First-principles data

Sn<sub>2</sub>SSe (Pmc2<sub>1</sub>, #26) by rev-vdW-DF2 => volume 26.0 Å³ per atom
Mo<sub>3</sub>W (Pmma, #51), +1.2% uniaxial strain along [001] by EAM (force field) => volume 15.8 Å³ per atom
zinc-blende AlAs (F-43m), -1.5% biaxial strain in the (110) plane by PET-OMAD-S (machine-learned potential) => volume 22.4 Å³ per atom; vs expt.: unstrained AlAs (F-43m): volume 22.67 Å³/atom (diffraction)
YMg<sub>2</sub>CP (P4mm, #99) by LDA => volume 17.3 Å³ per atom
MnPt2Ni9 (P4/mmm) by PBE => volume 12.0 Å³ per atom
InB<sub>3</sub>Sb<sub>4</sub> (P-43m, #215) by r²SCAN+D4 => volume 21.9 Å³ per atom
TaTi<sub>6</sub>Sc (P-6m2, #187) by PBE => volume 18.1 Å³ per atom
GeSi9 (R3m), -1.5% biaxial strain in the (0001) plane by LDA => volume 19.6 Å³ per atom
CdMg<sub>2</sub>PI<sub>2</sub>Cl (P4/mmm, #123) by PET-OMAD-S (machine-learned potential) => volume 25.7 Å³ per atom
2H-GaAgO<sub>2</sub> by vdW-DF-cx => volume 12.2 Å³ per atom; vs expt.: GaAgO2 (Pna21): volume 13.59 Å³/atom (293 K, diffraction)
Ge2Si (P3m1) by SevenNet-l3i5 (machine-learned potential) => volume 22.5 Å³ per atom
Sn<sub>3</sub>SiO<sub>8</sub> (Cmmm, #65) by PBE => volume 11.4 Å³ per atom